Q: What does rSCAN give for PtPdTe4 (P2/m) (remark: doubtful: it includes the strain energy of another functional's geometry)?
A: The formation enthalpy is -0.4 eV/atom.

Q: What does GGA-PBE give for ScGaO3 (C2/m) (in the LuGaO3 lattice)?
A: The computed bandgap is 3.0 eV.

Task: estimate the DFT-LDA result for trigonal Se (P3_221) (biaxially strained by -1.2% in the (0001) plane).
Answer: minimum optical phonon frequency ω_min at the Γ point (imaginary modes negative) 134.8 cm^-1

Task: estimate the DFT-LDA result for Sc2InN3 (C2/m) (-0.8% biaxial strain in the (001) plane).
Answer: strain-induced change in total energy 2.255 meV per atom and avg. in-plane stress (+ = tension) -3.662 GPa

Q: What does Stillinger-Weber (force field) give for Zn5S2Se3 (I-4m2)?
A: The volume is 22 Å³ per atom.

Task: estimate the GGA-PBE result for InN ((10-10)-plane biaxial strain: -3%, cell clamped out of plane).
Answer: strain-induced change in total energy 27.34 meV per atom and avg. in-plane stress (+ = tension) -9.445 GPa

Task: estimate the MACE-MPA-0+D3(BJ) (machine-learned potential) result for MoTeSe (R3m) (biaxially strained by +2% in the (0001) plane).
Answer: strain-induced change in total energy 7.786 meV per atom and avg. in-plane stress (+ = tension) 2.800 GPa

Q: What does HSE06@PBE give for a 2D form of WMoTe4 (in-plane εxx = εyy = +0.5%)?
A: The computed bandgap is 1.6 eV.

Q: What does r2SCAN+rVV10 give for CoNi7Si4 (P-3m1)?
A: The density of states within about 0.4 eV of the Fermi energy is 0.557 states/eV per atom.

Task: estimate the GGA-PBE result for cubic LaAlO3 (Pm-3m) (biaxially strained by +1.6% in the (001) plane).
Answer: volume 11 Å³ per atom
Experiment gives unstrained LaAlO3 (Pm-3m) a volume of 11.11 Å³/atom (diffraction).

Q: What does PET-OMat-S (machine-learned potential) give for WNbCN (I-4m2)?
A: The volume is 11 Å³ per atom.

Q: What does GFN1-xTB (tight binding) give for AlGa3As4 (P1) (Cm site ordering, fraction of unlike pairs = 42%)?
A: The volume is 23 Å³ per atom.

Q: What does r²SCAN give for BaCaZr2O6 (Amm2) (remark: doubtful: it includes the strain energy of another functional's geometry)?
A: The formation enthalpy is -3.6 eV/atom.

Q: What does MACE-MPA-0 (machine-learned potential) give for PbCdS2O6 (Pm)?
A: The minimum optical phonon frequency ω_min at the Γ point (imaginary modes negative) is -76.19 cm^-1.

Task: estimate the optB86b-vdW result for TaNiAl2 (I-4m2) (-4.5% uniaxial strain along [001], other dimensions held).
Answer: density of states within about 0.2 eV of the Fermi energy 0.738 states/eV per atom, average band velocity magnitude at EF 3.177 10⁵ m/s, strain-induced change in total energy 20.70 meV per atom and axial stress under uniaxial loading (tensile positive) -10.15 GPa

Task: estimate the GGA-PBEsol result for Y4AgHg2Cd (R-3m) (in the Y4AgHg2In lattice).
Answer: density of states within about 0.2 eV of the Fermi energy 0.922 states/eV per atom

Q: What does revPBE give for Sr2OCl2 (Cmmm)?
A: The volume is 25 Å³ per atom.

Q: What does PET-OMAD-S (machine-learned potential) give for TaNbCN (P3m1) (-2.4% biaxial strain in the (0001) plane)?
A: The strain-induced change in total energy is 12.03 meV per atom and the avg. in-plane stress (+ = tension) is -6.028 GPa.

Q: What does TPSS give for Ge3Sn (P-4m2) (+1.2% uniaxial strain along [110])?
A: The volume is 27 Å³ per atom.

Q: What does GGA-PBEsol give for NbRu2Al (P4/mmm) (+2.4% uniaxial strain along [100], other dimensions held)?
A: The computed bandgap is 0.0 eV.

Q: What does MEAM (force field) give for MnFeCo6 (P4/mmm) (biaxially strained by +1.2% in the (100) plane)?
A: The strain-induced change in total energy is 2.141 meV per atom and the avg. in-plane stress (+ = tension) is 2.490 GPa.

Task: estimate the GGA-PBE result for theta-TaN (P-6m2) (biaxially strained by +1.5% in the (0001) plane).
Answer: volume 11 Å³ per atom
Experimentally, unstrained TaN (P-6m2) has a volume of 10.78 Å³/atom (diffraction).

Q: What does GGA-PBE give for GaSe (P6_3/mmc) (biaxially strained by +2% in the (11-20) plane)?
A: The lattice strain Δd/d0 of the (11-20) planes is -1.242 %.

Q: What does r²SCAN give for ZrTiGe2 (P-6m2) (remark: doubtful: it includes the strain energy of another functional's geometry)?
A: The formation enthalpy is -0.7 eV/atom.